Simulation summary

* Al6InSb3As4 (C2/m), at 8 GPa: OFR2 atomic volume 19.1 Å^3/atom
* Ga2Ir2YMg (P-3m1): SCAN+rVV10 atomic volume 17.1 Å^3/atom
* PbSi4C (Imm2): r²SCAN atomic volume 19.3 Å^3/atom
* V2Au2MgBaO8 (P-3): r²SCAN atomic volume 13.8 Å^3/atom
* K2Li2HfTe4 (C222): rev-vdW-DF2 atomic volume 33.9 Å^3/atom
* K2CN2 (C2/m): r²SCAN0 atomic volume 17.8 Å^3/atom
* Mg4CdSe4Te (Imm2): HSE atomic volume 28.1 Å^3/atom
* NbRuNiAl (F-43m): HSE atomic volume 13.9 Å^3/atom
* CTiV (P3m1), 1 + 1 superlattice: GFN1-xTB (tight binding) atomic volume 11.3 Å^3/atom
* GeZr2S3Se3 (P3m1), +0.75% biaxial strain in the (10-10) plane: LDA atomic volume 21.6 Å^3/atom
* TiAg (P4/mmm): OFR2 atomic volume 16.4 Å^3/atom [experiment: volume = 17.17 Å³/atom (diffraction)]
* CdAu3Y4 (P4/mmm): r²SCAN atomic volume 23.8 Å^3/atom
* HgIn2LaSi (I4mm): r²SCAN atomic volume 24.8 Å^3/atom
* AlWNb2C2 (P63mc): rev-vdW-DF2 atomic volume 13.0 Å^3/atom
* Y2IrNi3 (R-3m): rVV10 atomic volume 16.4 Å^3/atom
* Co2CaSiP (I4mm): optB88-vdW atomic volume 14.6 Å^3/atom
* Li5NBr2 (Immm): r²SCAN atomic volume 17.2 Å^3/atom
* CuAu-ordered GaInP2 (P-4m2), +1% uniaxial strain along [001]: rVV10 atomic volume 23.9 Å^3/atom
* NiSi2 (Fm-3m): MACE-MPA-0 (machine-learned potential) atomic volume 13.5 Å^3/atom [experiment: volume = 13.17 Å³/atom (diffraction)]
* Mn3V2Ti (P4/mmm): GGA-PBEsol atomic volume 11.8 Å^3/atom
* CuAu2FrSe2 (C2/m), +2% uniaxial strain along [010]: GGA-PBEsol atomic volume 30.8 Å^3/atom
* SnMnSr2O6 (I4/m): PET-OMat-S (machine-learned potential) atomic volume 12.6 Å^3/atom
* Ga2CoSe4 (I-42m), +1.5% biaxial strain in the (001) plane: r²SCAN atomic volume 24.2 Å^3/atom
* Ta3Ti (P4/mmm): r²SCAN atomic volume 17.8 Å^3/atom